DFT results

compound, space group, method, remark, result, experiment
Ti2TcO6, Imm2, HSE06 hybrid DFT, -, calculated smallest direct gap 2.26 eV, -
Sr2SiS4, P2_1, r2SCANh, -, calculated smallest direct gap 3.98 eV; calculated band gap with SOC 3.96 eV; calculated density 3.09 g/cm3; energy relative to competing phases 43 meV per atom, "Sr2SiS4 (P21/m): optical gap = 4.35 eV (roughly, the onset of absorption, at an unstated temperature, by diffuse reflectance, on a powder); Sr2SiS4 (monoclinic P21/m): band gap = 4.35 eV (powder, diffuse reflectance); Sr2SiS4 (monoclinic, P21/m): density = 3.23 g/cm³ (X-ray density)"
PdHfO4, Pca2_1, r2SCAN meta-GGA, -, calculated smallest direct gap 0.45 eV, -
SrCuZnF7, P21, r2SCAN meta-GGA, -, calculated smallest direct gap 1.16 eV, -
FeIn2SiSe6, C2, r2SCAN+rVV10, -, calculated smallest direct gap 0.52 eV, -
CmPS3, P2_1/m, r2SCAN meta-GGA, -, calculated smallest direct gap 1.64 eV, -
CuInSn2SiN4, P-1, r2SCAN+rVV10, -, calculated smallest direct gap 1.11 eV, -
SrLa2Al2SiO9, I4/mmm, HSE06 hybrid DFT, -, calculated smallest direct gap 5.38 eV; calculated density 6.24 g/cm3; energy relative to competing phases 83 meV per atom, -
Si3As4, P-43m, HSE06 hybrid DFT, -, calculated smallest direct gap 1.02 eV, -
Ni3SnO5, Pc, r2SCAN+U+rVV10, -, calculated smallest direct gap 1.24 eV, -
Li5AsO, Pnma, HSE06 hybrid DFT, -, calculated smallest direct gap 2.33 eV; calculated band gap with SOC 2.30 eV, -
Pb3ZrO5, Pca2_1, r2SCAN+rVV10, -, calculated smallest direct gap 1.79 eV, -
CuFeTeO5F, Pna2_1, r2SCAN+U, -, calculated smallest direct gap 2.03 eV, -
MgIrAs2Se6, P21, r2SCAN+rVV10, -, calculated smallest direct gap 0.75 eV, -
Sr4Fe6PoO12Te, I4mm, HSE06 hybrid DFT, -, calculated smallest direct gap 2.36 eV; calculated band gap with SOC 1.72 eV, -
Al3Si4Sb3, P3, r2SCAN+rVV10, -, calculated smallest direct gap 0.22 eV, -
LiTi(HF2)F4, C2/c, HSEsol, -, calculated smallest direct gap 6.89 eV; calculated density 2.10 g/cm3; energy relative to competing phases 5 meV per atom, -
Ge3MoO9, P1, HSE06 hybrid DFT, -, calculated smallest direct gap 4.47 eV, -
Cu2V2O7, Fdd2, r2SCAN+U, -, calculated smallest direct gap 2.14 eV, -
SiB2O5, P2_12_12_1, HSE06 hybrid DFT, -, calculated smallest direct gap 8.36 eV, -
LiBaCl3, Pnma, r2SCAN0, -, calculated smallest direct gap 8.25 eV; calculated density 3.39 g/cm3; energy relative to competing phases 12 meV per atom, -
SrWBS5, P-1, r2SCAN meta-GGA, -, calculated smallest direct gap 1.29 eV, -
Cu3SF, Pnma, r2SCAN+rVV10, -, calculated smallest direct gap 0.42 eV, -
W10O3N15, Cm, HSE06 hybrid DFT, -, calculated smallest direct gap 0.99 eV; energy relative to competing phases 57 meV per atom, -
rock-salt MgSe, -, HSE06 hybrid DFT, -, calculated smallest direct gap 3.52 eV, "MgSe (zinc blende, F-43m): band gap = 4.05 eV (300 K)"
SrSc12S19, P6_3/mmc, HSE06 hybrid DFT, -, calculated smallest direct gap 2.34 eV, -
In2RuO5, C2/m, r2SCAN meta-GGA, -, calculated smallest direct gap 0.63 eV, -
Cs5Li3Al6TiF30, Cm, HSE06 hybrid DFT, -, calculated smallest direct gap 3.24 eV, -
TbInZrS5, C2/m, r2SCAN+rVV10, 4f levels left out, calculated smallest direct gap 0.70 eV, -
Ba2AlIO6, Fm-3m, HSE06 hybrid DFT, -, calculated smallest direct gap 3.22 eV, -
Ag2MnCl5, P1, HSE06 hybrid DFT, -, calculated smallest direct gap 1.84 eV; calculated density 3.24 g/cm3; energy relative to competing phases 25 meV per atom, -
BaMg2P2, Pnma, HSEsol, -, calculated smallest direct gap 1.77 eV; calculated density 3.47 g/cm3, -